First-principles data

* MgMnO₃ ilmenite: r2SCAN+rVV10 largest atom-resolved magnetic moment 2.49 Bohr magnetons, magnetic polarization J 0.00 T, energy of the lowest non-ferromagnetic order relative to the ferromagnetic state -2 meV per magnetic atom [experiment: ordered moment 2.527 μB (for Mn, 3 K, powder neutron diffraction)]
* Au₅MnY₃ (R-3, no. 148): PBE largest atom-resolved magnetic moment 3.94 Bohr magnetons, magnetic polarization J 0.00 T, spin polarization ratio at the Fermi energy (absolute value) 0.0 %, energy of the lowest non-ferromagnetic order relative to the ferromagnetic state -3 meV per magnetic atom